First-principles data

compound	space group	method	atomic volume [Å³ per atom]	measured
BaThO3	R3c	r2SCAN	18.4	BaThO3 (Pm-3m): volume 17.98 Å³/atom (diffraction)
LaPt	Cmcm	PBE	25.6	-
Fe2CrO4	Imma	r2SCAN+U	10.8	-
Pa2Ag	R-3m	optB86b-vdW	23.0	-
Rb4BaCdO4	Cmc21	r2SCAN	24.9	-
Ni3O4	Cmmm	r2SCAN	9.8	-
CoFe3O6	R3	PBE	9.7	-
Co2FeO4	Imma	r2SCAN+U	10.1	-